Ba2Cu3Se2O2 (I4/mmm): calculated and measured properties

Lattice constant a
- calculated, PBEsol: 4.024 Å
- lab: 4.088 Å (powder neutron diffraction)

Lattice constant c
- calculated, PBEsol: 19.78 Å
- lab: 19.689 Å (powder neutron diffraction)